Simulation summary

MACE-MPA-0 (machine-learned potential) predicts that NaLu2NbO6 in R3 (ordered R3 structure with 75% unlike-atom pairs) has an average volume per atom of 13.2 Å3/atom.

PET-OMat-S (machine-learned potential) predicts that TiCo2IrSi5 in P3m1 has an average volume per atom of 14.3 Å3/atom.

r2SCAN+D3(BJ) predicts that NbW3S7Se in P3m1 ((0001) biaxial strain, ε = +1.5%) has an average volume per atom of 19.0 Å3/atom.

r2SCAN meta-GGA gives ordered CdS0.5Se0.5 in Cccm an average volume per atom of 21.7 Å3/atom.

DFT (PBEsol) predicts that NaBaHfNbO6 in F-43m has an average volume per atom of 13.3 Å3/atom.

PBEsol+U predicts that CsUF6 in R-3 has an average volume per atom of 19.6 Å3/atom. In experiments on it, the volume is 19.58 Å³/atom (diffraction).

HSE06 hybrid DFT predicts that ordered Sr0.25Ba0.75Au in P3m1 has an average volume per atom of 40.7 Å3/atom.

r2SCAN+D3(BJ) predicts that AlIn2Se3 in P1 (uniaxial strain ∥ [010]: +3.6%) has an average volume per atom of 28.4 Å3/atom.

MACE-MPA-0 (machine-learned potential) predicts that HgIn4P4Te in R3m has an average volume per atom of 28.4 Å3/atom.

CHGNet 0.3.0 (machine-learned potential) predicts that YZnGa in Imm2 (-3% uniaxial strain along [001]) has an average volume per atom of 20.2 Å3/atom.

PET-MAD-S 1.6+D3(BJ) (machine-learned potential) predicts that GeF4 in Fdd2 (remark: doubtful: it relaxed to a cell whose proportions differ from the given one's by over 8%) has an average volume per atom of 16.1 Å3/atom. When GeF4 (I-43m) is measured, the volume is 16.50 Å³/atom (diffraction).

PET-OMat-S (machine-learned potential) predicts that Au3GaTe4 in I-42m has an average volume per atom of 30.9 Å3/atom.